{"formula": "OsFeSi4", "sg": "Cmce, no. 64", "xc": "r²SCAN", "cell volume per atom [A^3/atom]": 13.2}
{"formula": "PtK4Rb4", "sg": "I4/m, no. 87", "xc": "r²SCAN", "cell volume per atom [A^3/atom]": 68.2}
{"formula": "Ag3Sn", "sg": "P63/mmc", "xc": "r2SCAN+rVV10", "cell volume per atom [A^3/atom]": 18.5, "experimental value": "Ag3Sn (Pmmn): volume = 18.49 Å³/atom (diffraction)"}
{"formula": "PbAg3Li3Br8", "sg": "R3m, no. 160", "xc": "r2SCAN+rVV10", "cell volume per atom [A^3/atom]": 24.3}
{"formula": "PaAlBa2O6", "sg": "Fm-3m, no. 225", "xc": "r²SCAN", "cell volume per atom [A^3/atom]": 14.2}
{"formula": "Al5Mn6Si6", "sg": "Pmm2, no. 25", "xc": "r2SCAN+rVV10", "cell volume per atom [A^3/atom]": 12.4}
{"formula": "BaY6Si3B6O24F2", "sg": "P3m1", "xc": "r²SCAN", "cell volume per atom [A^3/atom]": 10.9, "experimental value": "BaY6Si3B6O24F2 (P3): volume = 10.99 Å³/atom (diffraction)"}
{"formula": "M-Nb2O5", "xc": "r²SCAN", "cell volume per atom [A^3/atom]": 14.2, "experimental value": "volume = 14.29 Å³/atom (diffraction)"}
{"formula": "AlMgLi5Si", "sg": "R3m, no. 160", "xc": "r²SCAN", "cell volume per atom [A^3/atom]": 16.5}
{"formula": "rhombohedral TiBaO3", "sg": "R3m, no. 160", "xc": "r²SCAN", "cell volume per atom [A^3/atom]": 13.0, "experimental value": "volume = 12.84 Å³/atom (diffraction)"}
{"formula": "SmNiP", "sg": "P63/mmc", "xc": "r²SCAN", "cell volume per atom [A^3/atom]": 17.7}
{"formula": "TaCuAgCsTe4", "sg": "Pma2, no. 28", "xc": "r²SCAN", "cell volume per atom [A^3/atom]": 38.9}
{"formula": "NaBiFeTaO6", "sg": "R3", "xc": "r2SCAN+U", "cell volume per atom [A^3/atom]": 12.2}
{"formula": "SnPbO4", "sg": "P21212, no. 18", "xc": "HSE06", "cell volume per atom [A^3/atom]": 12.6}
{"formula": "SrFeO4", "sg": "I41/a", "xc": "r²SCAN", "cell volume per atom [A^3/atom]": 13.7}
{"formula": "Zn2BaSb2", "sg": "P-3m1, no. 164", "xc": "r²SCAN", "cell volume per atom [A^3/atom]": 29.1}
{"formula": "IrCoSe3", "sg": "P21/c, no. 14", "xc": "r2SCAN+rVV10", "cell volume per atom [A^3/atom]": 17.1}
{"formula": "Ge2AsSe2", "sg": "R-3m, no. 166", "xc": "r2SCAN+rVV10", "cell volume per atom [A^3/atom]": 23.3}
{"formula": "GaCuSi2As4", "sg": "I-4, no. 82", "xc": "HSE06", "cell volume per atom [A^3/atom]": 21.1}
{"formula": "ThN2", "sg": "I4/mmm", "xc": "r²SCAN", "cell volume per atom [A^3/atom]": 13.2}
{"formula": "IrSi2", "sg": "P4/mmm, no. 123", "xc": "r2SCAN+rVV10", "cell volume per atom [A^3/atom]": 14.9}
{"formula": "zinc-blende AlP", "xc": "r²SCAN", "cell volume per atom [A^3/atom]": 20.5}
{"formula": "BeZnSi2N4", "sg": "I-4, no. 82", "xc": "r²SCAN", "cell volume per atom [A^3/atom]": 9.3}
{"formula": "Ho2CsTe3", "sg": "R3m, no. 160", "xc": "PBEsol", "cell volume per atom [A^3/atom]": 33.7}
{"formula": "V2O5", "sg": "P21/m, no. 11", "xc": "r2SCAN+U+rVV10", "cell volume per atom [A^3/atom]": 12.2, "experimental value": "V2O5 (Pmmn): volume = 12.91 Å³/atom (diffraction)"}
{"formula": "GeS2", "sg": "P42/nmc, no. 137", "xc": "r2SCAN+D4", "cell volume per atom [A^3/atom]": 22.4, "experimental value": "GeS2 (I-42d): volume = 22.88 Å³/atom (diffraction)"}
{"formula": "TlCuPTeSe2", "sg": "P21/c", "xc": "r²SCAN", "cell volume per atom [A^3/atom]": 27.8}
{"formula": "V6ZnMg8O24", "sg": "I-4, no. 82", "xc": "HSE06", "cell volume per atom [A^3/atom]": 11.4}
{"formula": "LiAlO2", "sg": "P41212", "xc": "r²SCAN", "cell volume per atom [A^3/atom]": 10.4, "experimental value": "volume = 10.52 Å³/atom (diffraction)"}
{"formula": "HgSi3C3", "sg": "Pm-3n, no. 223", "xc": "r²SCAN", "cell volume per atom [A^3/atom]": 11.9}
{"formula": "Ni2Sc2GeTe", "sg": "I-42d, no. 122", "xc": "r²SCAN", "cell volume per atom [A^3/atom]": 17.6}
{"formula": "pyrochlore Rh2Bi2O7", "xc": "r²SCAN", "cell volume per atom [A^3/atom]": 12.3}